DFT results

tetragonal ScGaAl2P4 (P4/mmm) by r²SCAN => theoretical band gap 0.00 eV
In6GaAlN8 (P3m1) by HSE06@PBE => theoretical smallest direct gap 1.304 eV
tetragonal LiBeP (P4/nmm) by GW (G₀W₀@LDA) => theoretical band gap 2.12 eV
orthorhombic Pb3ZrTi2O9 (Cmmm), at 6 GPa by r²SCAN => longest distance from O to its first shell of neighbours 2.076 Å, change in volume -3.222 %
hexagonal Ge3Si (P-6m2), +2% uniaxial strain along [0001], other dimensions held by DFT-LDA => energy relative to the unstrained cell 4.680 meV/atom, uniaxial stress, positive in tension 3.380 GPa
trigonal InGaSeTe (P-3m1) by PBE+D3(BJ) => bulk modulus 27 GPa
tetragonal BaSrIrO4 (I4mm), -2.4% biaxial strain in the (001) plane by GGA-PBEsol => volume 13.7 Å³ per atom
orthorhombic HfTi2TaSi4 (Pmmm), at 16 GPa by DFT-LDA => density of states within about 0.2 eV of the Fermi level 0.507 states/eV per atom
Li4SiGeO6 (Cm), -1.2% uniaxial strain along [001] by GGA-PBEsol => longest distance from Si to its first shell of neighbours 1.699 Å, mean transverse strain 0.336 %
tetragonal ThRu2Sn2 (I4/mmm) by MS2 => formation energy -0.37 eV per atom
monoclinic manganese diiodide (MnI2) (C2/m), +1.2% uniaxial strain along [010] by rev-vdW-DF2 (remark: doubtful) => mean electron effective mass 1.43 electron masses
zinc aluminate spinel (Fd-3m), +3% biaxial strain in the (001) plane, other dimensions held by revPBE => mean electron effective mass 0.32 electron masses
Zn2PBr, sheet by PBEsol+D3 (remark: doubtful) => ionization potential 4.39 eV
rhombohedral CaAg4As2 (R-3m) by MACE-MPA-0 (machine-learned potential) => shear modulus (Hill average) 19.27 GPa, Young's modulus (Hill average) 52.02 GPa, elastic constant C11 112.6 GPa, elastic constant C12 62.49 GPa, elastic constant C13 31.73 GPa, elastic constant C33 69.73 GPa
monoclinic SbInP2 (Cm) by PET-OMat-S (machine-learned potential) => volume 25.2 Å³ per atom
cubic LaScAl2O6 (Fm-3m) by r²SCAN => formation energy -3.42 eV per atom
rhombohedral MgZnSi2O6 (R3) by DFT-LDA => volume 8.7 Å³ per atom
HfSn2GeO8 (Cmm2) by GGA-PBE => theoretical smallest direct gap 1.530 eV
Sn2SSe (Pmm2), +1% biaxial strain in the (001) plane by CHGNet 0.3.0 (machine-learned potential) => volume 26.6 Å³ per atom
beta-Si3N4 (P63/m) by GGA-PBEsol => hole mass (harmonic mean over directions) 1.006 m_e
cubic BaSrPb2O6 (Fm-3m), on the lattice of BaSrTi2O6 by MACE-MPA-0 (machine-learned potential) => bulk modulus 308 GPa
CuNi (P4/nmm) by GGA-PBEsol => density of states within about 0.2 eV of the Fermi level 1.114 states/eV per atom, mean Fermi velocity 2.519 10⁵ m/s, spin polarisation near the Fermi level -62.68 %, largest spin moment on one atom 0.436 μB
rock-salt strontia (Fm-3m), at 8 GPa by PET-MAD-S 1.6 (machine-learned potential) => volume 15.9 Å³ per atom [experiment: SrO (Fm-3m) at ambient pressure: volume 17.18 Å³/atom (diffraction)]
Nb3Pt2Al7 (Fmmm), on the lattice of Nb3Ni2Al7 by GGA-PBEsol => theoretical band gap 0.00 eV